Computed values

Within r2SCAN+rVV10, TaNCl (#166) is found to have an area-normalized exfoliation energy of 17.2 meV/Å².
The (10-2) surface of La7Sc8ThO24 (Pm) was studied in r²SCAN, where its specific surface energy equals 1.24 J m-2.
NiCu2Be2 intermetallic (#123) was studied in r²SCAN (remark: the magnetic order is undecided), where its largest atom-resolved magnetic moment equals 0.19 μ_B, its saturation magnetization equals 0.00 T, its modulus of the electron spin polarization P(E_F) equals 0.00 % and its energy of the lowest non-ferromagnetic order relative to the ferromagnetic state equals 0.0 meV per magnetic atom.
a (110)-oriented kesterite SnBeCu2S4 surface was studied in r²SCAN (remark: may be polar), where its specific surface energy equals 0.61 J m-2.
Within r²SCAN, Mo2CuSbO8 (#15) is found to have a heat of formation of -1.76 eV per atom.
Within r²SCAN, cobalt copper germanide (CoCuGe2) (#4) is found to have a largest atom-resolved magnetic moment of 0.80 μ_B, a saturation magnetization of 0.00 T, a modulus of the electron spin polarization P(E_F) of 0.00 % and an energy of the lowest non-ferromagnetic order relative to the ferromagnetic state of -8 meV per magnetic atom.
NiRb2TeO6 (#164) was studied in r2SCAN+U, where its heat of formation equals -1.33 eV per atom.
The (100) surface of calcium cerium vanadium oxide (CaCeV2O8) (#119) was studied in r²SCAN, where its specific surface energy equals 0.51 J m-2.
Within r²SCAN, Hf12Li24AsN23 (#157) is found to have an atomic volume of 10.2 A^3/atom.
silver vanadium molybdenum sulfide (AgVMoS4) (#51) was studied in r2SCAN+rVV10, where its density ρ equals 4.83 g cm⁻³ and its cohesion energy equals 4.63 eV per atom.
sodium germanate (#36) was studied in PBEsol, where its atomic volume equals 13.9 A^3/atom. Experimentally, Na2GeO3 (Cmc21) has a volume of 13.83 Å³/atom (diffraction).
Within HSE06 with spin-orbit coupling where it matters, at 300 K, Bi2MoO6 (Pca21) is found to have an electron density-of-states effective mass (HSE06) of 1.76 m0.
Within HSE06, monoclinic gallium(III) oxide (remark: or more) is found to have a minimum same-k energy spacing from the lowest conduction band to the next near the conduction band minimum in HSE06 of 3 eV.
Within r2SCAN+rVV10, CuGeAsTe (#10) is found to have a heat of formation of 0.00 eV per atom.
Within r²SCAN, TaSrNaSiO6 (#216) is found to have a high-frequency dielectric constant ε_∞ (r2SCAN) of 4.05.
Cs2PdSi5S12 (I4/mcm) was studied in r²SCAN, where its net spin moment equals 0.00 μB/atom.
A substitutional Rb impurity at the Sr site (RbSr) in Sr3Te2Br2 (#166) was studied in the study of a defect (r2SCAN+rVV10, against HSE06's band edges, with one trapped carrier's self-interaction removed), where its defect formation energy for a midgap Fermi level, minimized over the allowed atomic chemical potentials equals 0.40 eV.
Within r2SCAN+rVV10, silver rhodium telluride (AgRh2Te4) (#12) is found to have a density ρ of 8.29 g cm⁻³, an E_hull (compound itself excluded from the hull) of 67 meV per atom, a cohesion energy of 3.89 eV per atom and a D(E_F) of 0.15 per eV per atom.
Within r2SCAN+rVV10, cesium lithium tin sulfide (CsLiSnS3) (#2) is found to have a modulus of rigidity of 8 GPa and an elastic modulus (E) of 21 GPa.
silver magnesium gallium selenide (AgMg2GaSe4) (#121) was studied in HSE06, where its computed E_g^dir equals 2.53 eV and its computed E_g (with SOC) equals 2.45 eV.
Within r²SCAN, Na2BaCu2Mo3O12 (I41/acd) is found to have a heat of formation of -2.04 eV per atom.
Within r²SCAN, Nd2CdTe4 (Fd-3m) is found to have a bulk modulus of 42 GPa.
Within r2SCANh, Sr24MnNbW6N32 (P1) is found to have a computed energy band gap of 1.64 eV.
Within r²SCAN, zinc cobalt scandium sulfide (Zn8Co15ScS32) (#166) is found to have an atomic volume of 16.0 A^3/atom.